Calculations on GeMgO2 (#11) (at the lattice parameters of SnMgO2) with PBE+D3(BJ) yield an electron effective mass of 0.50 mₑ. Experiment gives Ge (Fd-3m) a volume of 22.64 Å³/atom (298 K, diffraction). With Tersoff (force field), we obtain for 4H-Ge (starting from the P63/mmc structure) a volume per atom of 22.6 Å³ per atom. Calculations on SnGeSiN4 (#6) (+0.5% uniaxial strain parallel to [100]) with HSE06@PBE yield a calculated minimum direct band gap of 2.999 eV. Calculations on AlGa2SbAs2 (#119) with PBEsol yield an elastic modulus C33 of 95.04 GPa, an elastic modulus C44 of 46.06 GPa, a polycrystalline Poisson's ratio ν (Hill average) of 0.257, an empirically predicted hardness HV of 5.560 GPa, a longitudinal sound speed in the polycrystalline material of 4.782 km/s and a S-wave velocity of the polycrystalline material of 2.737 km/s.